Computed values

Crystal  Space group  Functional  Result  measured
Ta2HgO6  P42/mnm  r2SCAN  volume 12.7 Å³ per atom  -
thorium silicate  I41/a  PBE  density 7.32 g/cm³; energy above competing phases 67 meV/atom; cohesive energy 7.17 eV/atom  ThSiO4 (α, zircon type (thorite), I41/amd): density 6.63 g/cm³ (grown from tungstate melt)
FeYCaK7  R-3m  r2SCAN  density 1.33 g/cm³; energy above competing phases 82 meV/atom; cohesive energy 1.60 eV/atom  -
CoK2O3  Cmcm  r2SCAN+rVV10  volume 14.6 Å³ per atom  -
half-Heusler CdLiP  -  a fit to the RPA's screening (on r2SCAN's bands)  inverse range of the screening 1.21 Å⁻¹  -
CaCl2-type platinum dioxide  -  DD-r2SCANH with spin-orbit coupling  calculated band gap 1.46 eV  PtO2 (P-3m1): band gap 1.3 eV (film, optical)
CrLuB4  Cmmm  r2SCAN  density 7.94 g/cm³; energy above competing phases 6 meV/atom; cohesive energy 6.16 eV/atom; states at Fermi level 0.03 per eV per atom  -
CdCu2Se6  P21/c  r2SCAN  volume 21.1 Å³ per atom  -